Computed values

formula, symmetry, case, theory, bulk resistivity at room temperature [μΩ·cm], experiment
LaNi2P2, #139, under biaxial strain of -1% in the (001) plane, PBEsol, 23.1, "unstrained LaNi2P2 (I4/mmm): resistivity = 152 μΩ cm (polycrystal, 300 K, four-probe ac)"